| compound | space group | case | functional | remark | cell volume per atom [Å³/atom] | measured |
|---|---|---|---|---|---|---|
| CuAuNiSn2 | P3m1 | - | MACE-MPA-0 (machine-learned potential) | - | 18.1 | - |
| orthorhombic PtCu | Pmmn, #59 | - | PBEsol | - | 13.5 | - |
| monoclinic ScBiO3 | C2/m, #12 | - | MACE-MPA-0 (machine-learned potential) | - | 14.8 | ScBiO3 (C2): volume 13.73 Å³/atom (diffraction) |
| RbIF | I4/mmm | - | HSE06 | - | 31.3 | - |
| rhombohedral ordered In1.25Ga0.75NAs | R3m, #160 | - | r²SCAN | - | 19.7 | - |
| triclinic C16H8N2 | P-1, #2 | pressure: 3 GPa | rVV10 | - | 8.9 | C16H8N2 (P-1) at ambient pressure: volume 10.40 Å³/atom (293 K, diffraction) |
| orthorhombic IrSeBr | Pmmn, #59 | - | MACE-MPA-0+D3(BJ) (machine-learned potential) | doubtful: it relaxed to a cell whose proportions differ from the given one's by over 8% | 22.8 | - |
| akimotoite (magnesium metasilicate) | R-3, #148 | - | r²SCAN | - | 8.7 | volume 8.75 Å³/atom (diffraction) |